Calculated properties

## Sr2ScNbO6 (C2/m)
HSE06 results
calculated bandgap: 4.55 eV

## LaAg₂In (Fm3̄m, no. 225)
HISS results
calculated bandgap: 0.00 eV

## Ga₃PAs₂ (Cmc2₁, no. 36)
B3LYP results
calculated bandgap: 2.10 eV

## Y₂AlSi₃ (Imm2, no. 44)
BEEF-vdW results
calculated bandgap: 0.00 eV

## ordered Sr₀.₅Ca₀.₅HfN₂ (P4mm, no. 99)
HSE06 results
calculated bandgap: 2.75 eV

## V2WMo (Fm-3m), at 1.5 GPa
HSEsol results
calculated bandgap: 0.00 eV

## Sr₂Co₂GaGe (P4mm, no. 99), on the lattice of Sr2Ir2GaGe
HSE06 results
calculated bandgap: 0.00 eV

## Bi₃SbTe₆ (Pm, no. 6)
r²SCAN+D4 results
calculated bandgap: 0.63 eV

## ordered Ga₀.₇₅Al₀.₂₅Sb₀.₅As₀.₅ (Pm, no. 6)
HSE06 results
calculated bandgap: 0.83 eV

## Mg₃Pt₂Au (P4/mmm, no. 123)
rev-vdW-DF2 results
calculated bandgap: 0.00 eV

## half-Heusler TiPtGe (F-43m), +1.6% biaxial strain in the (001) plane, other dimensions held
GW (G0W0@PBE) results
calculated bandgap: 1.18 eV

## ScMnNi₄ (F4̄3m, no. 216)
HSE06 results
calculated bandgap: 0.00 eV

## Pb₄SnSe₃Te₂ (R3m, no. 160)
HSE06 results
calculated bandgap: 0.67 eV

## Mg₂PdAg (Fm3̄m, no. 225)
r2SCAN results
calculated bandgap: 0.00 eV

## Ru₂PtNi (Cmmm, no. 65), +2.4% biaxial strain in the (100) plane, other dimensions held
HSE06 results
calculated bandgap: 0.00 eV

## NbFeNiIn (Imm2, no. 44)
MS-B86bl results
calculated bandgap: 0.00 eV

## ordered In₀.₂₅Al₀.₇₅P₀.₅As₀.₅ (Cmm2, no. 35), on the lattice of InAl3P2Sb2
HSE06 results
calculated bandgap: 1.66 eV

## ordered Mg₀.₂₅Cd₀.₂₅Zn₀.₅Se₀.₅S₀.₅ (C2, no. 5)
HISS results
calculated bandgap: 3.24 eV

## SrY2O4 (Fd-3m), on the lattice of SrIn2O4
HSE06 results
calculated bandgap: 5.74 eV
experiment: unstrained SrY2O4 (Pnma): band gap = 6.1 eV (vacuum-ultraviolet reflectance)

## cubic WO₃
MN12-SX results
calculated bandgap: 1.99 eV
experiment: WO3 (P21/c): band gap = 2.6 eV (n-type)

## ordered Rb₀.₅Na₀.₅Au₂P (I4̄, no. 82)
LDA results
calculated bandgap: 0.38 eV

## Cd2HgZnS4 (R3m), +1% uniaxial strain along [1-100]
HSE06 results
calculated bandgap: 1.55 eV

## RbH (P6₃/mmc, no. 194)
HSE06 results
calculated bandgap: 3.77 eV
experiment: RbH (Fm-3m): optical gap = 4.91 eV (at an unstated temperature, by optical transmission)

## TiNbAgAl5 (P4/mmm)
HISS results
calculated bandgap: 0.00 eV